Within HSEsol, BiCu3O8Se2Cl francisite is found to have a spin moment of Cu of 0.74 μB.

CuSO4·5H2O [P-1] was studied in HSE06+D3, where its spin moment of Cu equals 0.82 μB.

Within revPBE, orthorhombic CuRb2Cl4 [Cmce] is found to have a spin moment of Cu of 0.52 μB.

Within r2SCANh, Al2CuO4 spinel is found to have a spin moment of Cu of 0.75 μB.

In the lab, CuCl2 (C2/m) shows an ordered moment of 0.5 μB (for Cu, at 2 K, by neutron diffraction, on a powder). Within r2SCANh, tolbachite (CuCl2) is found to have a spin moment of Cu of 0.62 μB.

BaCuB2O5 [C2] was studied in LDA, where its spin moment of Cu equals 0.57 μB.

Within PBE, green phase CuTm2BaO5 (remark: 4f moments left out) is found to have a spin moment of Cu of 0.54 μB.